Benchmark for Ni2In-type SrH2

Bulk modulus. Experiment gives 42.4 GPa (extrapolated to zero pressure from above about 7 GPa, at room temperature, by x-ray diffraction under compression, on a powder). Calculations give 41.1 GPa with r2SCAN meta-GGA.